Calculated properties

orthorhombic WGe₅C₆ (space group C222) was studied in PBEsol, where its volume equals 12.3 Å^3/atom.
Within optPBE-vdW, tetradymite-type Sb₂SeTe₂ is found to have a volume of 32.5 Å^3/atom. In the lab, Sb2SeTe2 (R-3m) shows a volume of 30.32 Å³/atom (302 K, diffraction).
orthorhombic Ti₃MoC₂N₂ (space group Cmmm) was studied in MACE-MPA-0 (machine-learned potential), where its volume equals 9.9 Å^3/atom.
trigonal Hg₂Zn₄S₃Se₃ (space group P3m1) (-2% uniaxial strain along [0001]) was studied in HSE06, where its volume equals 23.3 Å^3/atom.
Within LDA, rhombohedral CdPSe₃ (space group R3̄) is found to have a volume of 23.4 Å^3/atom.
Within HSE06, rhombohedral Ni₂PdPt₃Sb₆ (space group R3̄) is found to have a volume of 19.3 Å^3/atom.
orthorhombic BaSrMg (space group Imma) was studied in PBEsol, where its volume equals 44.3 Å^3/atom.
Within PET-OMat-S (machine-learned potential), HfTiGe2 (space group P2/m) is found to have a volume of 17.6 Å^3/atom.
Within HSE06, rhombohedral Al₄Ga₂Sb₅As (space group R3) is found to have a volume of 28.0 Å^3/atom.
monoclinic ordered TiS₁.₅Se₀.₅ (space group Pm) was studied in r2SCAN+rVV10, where its volume equals 20.0 Å^3/atom.
Li2O (space group Fm-3m) (+3% uniaxial strain along [111]) was studied in PBEsol, where its volume equals 8.2 Å^3/atom. As measured, unstrained Li2O (Fm-3m) has a volume of 8.23 Å³/atom (diffraction).
delafossite silver aluminate (space group R3̄m) (+2.4% biaxial strain in the (10-10) plane) was studied in TM, where its volume equals 11.4 Å^3/atom. As measured, unstrained AgAlO2 (P63/mmc) has a volume of 11.09 Å³/atom (diffraction).
Within r2SCAN, monoclinic AlGa₃TiO₈ (space group Cm) is found to have a volume of 10.9 Å^3/atom.
Within PBEsol, monoclinic Sr₃YSi₄ (space group Cm) is found to have a volume of 25.1 Å^3/atom.
Within HSE03, tetragonal IrCo₂Ga₃ (space group P4/mmm) (remark: doubtful) is found to have a volume of 12.8 Å^3/atom.
Within WC, Cu2In (space group Fd-3m) is found to have a volume of 14.5 Å^3/atom.